Computed values

PBE gives Eu7 Mn2 S10 (space group R-3m) a largest atom-resolved magnetic moment of 6.72 Bohr magnetons, a net magnetization of 1.38 T, a magnitude of the spin polarisation P at the Fermi energy of 95 % and a lowest energy among non-FM spin configurations, referenced to FM of 3 meV per magnetic atom.
r2SCAN predicts that Dy1 O2 Rb1 (space group R-3m) has a cell volume per atom of 17.1 Å3/atom. As measured, it has a volume of 16.96 Å³/atom (diffraction).